Computed values

formula, symmetry, case, lab value, theory, remark, result
SiGe5N8, R-3m, -, -, PBE, -, volume 9.9 Å³ per atom
monoclinic WMo2 (010) surface, C2/m, 8.9 Å film, -, PBEsol, -, surface energy 3.30 J/m²
TaPbS2, P63/mmc, -, -, PBEsol, doubtful, density of states within about 0.4 eV of the Fermi level 0.378 states/eV per atom
GeBiSbTe4, R3m, -, -, PET-OMAD-S (machine-learned potential), doubtful: it includes the strain energy of another functional's geometry, formation energy -0.14 eV per atom
Ag2CdHgAs2S6, P1, -, -, HSE06, -, calculated band gap 2.26 eV
hexagonal boron nitride (BN), P-6m2, "C_N center (site 1 of 2), 1 in 18", -, rev-vdW-DF2, -, net spin moment of the cell 0.999 μB; largest spin moment on one atom 0.270 μB
hexagonal Mg4SSe3 (11-20) surface, P-6m2, 4.5 Å film, -, HSE06@PBE, -, calculated band gap 3.48 eV
beta-MoB2, R-3m, -, "a = 3.015, c = 20.971 Å, density = 7.12 g/cm³ (rhomb)", PBEsol, -, lattice constant a 3.003 Å; lattice constant c 20.80 Å; density 7.212 g/cm³; mean distance to the nearest neighbour 1.931 Å; shortest distance between two atoms 1.734 Å
HfCoNiSi2, I-4m2, "(100) surface, 5.5 Å film", -, PBEsol, -, surface energy 2.64 J/m²
monoclinic Ge8S2Se5Te, Pm, -, -, rev-vdW-DF2, -, calculated widest gap near the Fermi level 0.618 eV; calculated gap between filled and empty levels 0.618 eV
monoclinic AuAgTe4, P2/c, "Mn_Ag center, 1 in 4", -, SevenNet-l3i5 (machine-learned potential), -, substitution energy -0.09 eV
In6Se5S, -, sheet, -, PBEsol, doubtful, ionization energy 6.10 eV
rhombohedral GeBi2Te4, R3m, "nanosheet, 2 layers", -, LDA, doubtful, work function 5.55 eV
monoclinic Pt3SSe5, Cm, "nanosheet, 2 layers", -, rev-vdW-DF2, -, calculated band gap 0.50 eV
HfTaNb4N6, Pm, "O substituting for N (next to 1 Hf, 3 Nb and 2 Ta), 1 in 12", -, PBEsol, -, density of states within about 0.4 eV of the Fermi level 0.253 states/eV per atom
rhombohedral PbSnI6, R3, -, -, optB88-vdW, -, hole mass (harmonic mean over directions) 0.925 m_e
monoclinic GaAlO3, Cm, -, -, PBE, -, formation energy -2.37 eV per atom
trigonal Cd6Se5Te, P3m1, "neutral v_Se center (site 2 of 5), 36-atom cell, from the pure elements", -, optB86b-vdW, doubtful: it includes the strain energy of another functional's geometry, formation energy 2.11 eV
orthorhombic platinum silicide, Pnma, -, "a = 5.577 Å (diffraction, on the paper's own axes), density = 12.394 g/cm³ (MnP type, X-ray density)", PBE, -, lattice constant a 5.658 Å; lattice constant b 3.635 Å; lattice constant c 5.978 Å; density 12.06 g/cm³; mean distance to the nearest neighbour 2.437 Å; shortest distance between two atoms 2.437 Å
rhombohedral AuAlTe2 (11-20) surface, R3m, 8.9 Å film, -, PBEsol, -, calculated band gap 1.34 eV
rhombohedral LiCu3O2, R-3m, "neutral O_i center, 24-atom cell, from the pure elements", -, MACE-MPA-0+D3(BJ) (machine-learned potential), -, formation energy -0.31 eV
α-gallium(III) oxide (0001) surface, R-3c, 6.7 Å film, -, PBEsol, -, ionization energy 7.21 eV
tetragonal Cu2InGaSe4, I-4, "Ge_Ga center, 1 in 4", -, PBE, -, lattice constant a 5.794 Å; lattice constant c 11.60 Å; mean distance from the doped site to its 4 nearest neighbours 2.588 Å; change in volume per atom 0.880 %
rhombohedral bismuth telluride (Bi2Te3), R-3m, "nanosheet, 1 layer", "Bi2Te3 (rhombohedral tetradymite, R-3m): band gap = 0.14 eV (film, 10 layers, 300 K, ARPES)", r2SCAN+D4, -, calculated band gap 1.29 eV